DFT results

| Formula | Symmetry | Case | Method | Remark | Result | lab value |
|---|---|---|---|---|---|---|
| orthorhombic Sr3VN3 | Cmcm | point defect Vac_Sr (q = 0) (site 1 of 2), 28-atom cell | DD-RSH-CAM | doubtful | computed widest gap near the Fermi level 0.994 eV | - |
| Hf2Pd3Ag | P4mm | - | r2SCAN meta-GGA | - | computed band gap 0.00 eV | - |
| LaRu2Sb2 | I4/mmm | (101) surface, 12.3 Å film | GGA-PBEsol | - | density of states within about 0.2 eV of the Fermi level 0.765 states/eV per atom | - |
| monoclinic Ba2In2O5 | C2/m | point defect Mg_In, 1 in 8 | HISS | - | computed widest gap near the Fermi level 2.797 eV; computed gap between filled and empty levels 2.797 eV; net spin moment of the cell 1 μB; largest spin moment on one atom 0.830 μB | Ba2In2O5 (Ima2): optical gap 2.94 eV (at an unstated temperature, by diffuse reflectance spectroscopy, on a polycrystal) |